compound & space group & case & functional & remark & result & experimental value \\
\hline
MoCuAl4 & P4/mmm & W substituting for Mo, 1 in 4 & DFT-r2SCAN & - & length of lattice vector a 3.950 angstrom; cell length c 6.545 angstrom; ⟨dNN⟩ (dopant site, 8-fold coordination) 2.646 angstrom; atomic volume change ΔΩ/Ω0 0.036 % & - \\
In2Ti5 & C2/m, #12 & Ga substitutional on In, 1/8 substitution & DFT-r2SCAN & - & length of lattice vector a 9.788 angstrom; lattice constant b 3.878 angstrom; cell length c 6.652 angstrom; ⟨dNN⟩ (dopant site, 12-fold coordination) 2.896 angstrom; atomic volume change ΔΩ/Ω0 -1.339 % & - \\
S2Se2VW & P1, #1 & Bi substitutional on S (site 4 of 4), 1/8 substitution & r2SCAN+D3(BJ) & - & length of lattice vector a 3.227 angstrom; lattice constant b 5.602 angstrom; cell length c 13.20 angstrom; ⟨dNN⟩ (dopant site, 3-fold coordination) 2.905 angstrom; atomic volume change ΔΩ/Ω0 3.141 % & - \\
CsN2V & I41/amd, #141 & - & DFT-HSE06 & - & length of lattice vector a 5.855 angstrom; cell length c 8.278 angstrom; ρ 4.959 g/cm3; average nearest-neighbor distance ⟨dNN⟩ 2.202 angstrom; mean nearest-neighbour (NN) distance of cesium for a coordination number of 20 3.494 angstrom & - \\
PdPtSi & Amm2, #38 & - & DFT-r2SCAN & - & length of lattice vector a 3.558 angstrom; lattice constant b 11.19 angstrom; cell length c 6.482 angstrom; ρ 12.72 g/cm3; average nearest-neighbor distance ⟨dNN⟩ 2.445 angstrom; shortest interatomic distance 2.391 angstrom & - \\
B2O6PtSr & R-3, #148 & In substitutional on B, 1/8 substitution & DFT-HSE06 & - & length of lattice vector a 4.918 angstrom; cell length c 16.98 angstrom; ⟨dNN⟩ (dopant site, 3-fold coordination) 2.022 angstrom; atomic volume change ΔΩ/Ω0 3.463 % & - \\
B2CoNb & Pnma, #62 & Zn substitutional on Co, 1/8 substitution & DFT-r2SCAN & - & length of lattice vector a 5.976 angstrom; lattice constant b 3.135 angstrom; cell length c 8.174 angstrom; ⟨dNN⟩ (dopant site, 5-fold coordination) 2.153 angstrom; atomic volume change ΔΩ/Ω0 0.933 % & - \\
MnSb2Sr & P4/nmm, #129 & - & DFT-PBEsol & not the ground state & length of lattice vector a 4.367 angstrom; cell length c 10.96 angstrom; ρ 6.133 g/cm3; average nearest-neighbor distance ⟨dNN⟩ 2.942 angstrom; shortest interatomic distance 2.650 angstrom & - \\
HgIn2Te2 & P-1, #2 & - & DFT-r2SCAN & - & length of lattice vector a 4.303 angstrom; lattice constant b 6.177 angstrom; cell length c 11.71 angstrom & - \\
Fe7Ni3 & C2/m, #12 & - & DFT-PBEsol & - & length of lattice vector a 12.78 angstrom; lattice constant b 3.454 angstrom; cell length c 4.979 angstrom; ρ 8.730 g/cm3; average nearest-neighbor distance ⟨dNN⟩ 2.443 angstrom; β (conventional cell) 101.0 degrees & - \\
IrRu & I41/amd, #141 & - & DFT-r2SCAN & - & length of lattice vector a 3.819 angstrom; cell length c 7.637 angstrom; ρ 17.49 g/cm3; average nearest-neighbor distance ⟨dNN⟩ 2.700 angstrom; shortest interatomic distance 2.700 angstrom & - \\
titanium monoxide & P-62m, #189 & - & DFT-r2SCAN & - & length of lattice vector a 4.978 angstrom; cell length c 2.867 angstrom & a = 4.994, c = 2.877 Å (single crystal, X-ray diffraction) \\
HfPd & Cmcm, #63 & Pt substitutional on Pd, 1/12 substitution & DFT-r2SCAN & - & length of lattice vector a 3.308 angstrom; lattice constant b 10.31 angstrom; cell length c 4.337 angstrom; ⟨dNN⟩ (dopant site, 9-fold coordination) 2.816 angstrom; atomic volume change ΔΩ/Ω0 0.055 % & - \\
CoFeRh2 & I-4m2, #119 & - & DFT-PBEsol & - & length of lattice vector a 3.639 angstrom; cell length c 7.386 angstrom & - \\
ZrPt5As & P4/mmm & Si substituting for As, 1 in 4 & DFT-r2SCAN & - & length of lattice vector a 4.028 angstrom; cell length c 7.094 angstrom; ⟨dNN⟩ (dopant site, 8-fold coordination) 2.497 angstrom; atomic volume change ΔΩ/Ω0 -1.198 % & - \\
La2Ni3AlGe4 & P-4m2 & Ga substituting for Ge (site 1 of 3), 25% Ga & DFT-r2SCAN & - & length of lattice vector a 4.148 angstrom; cell length c 10.29 angstrom; ⟨dNN⟩ (dopant site, 4-fold coordination) 2.426 angstrom; atomic volume change ΔΩ/Ω0 0.123 % & - \\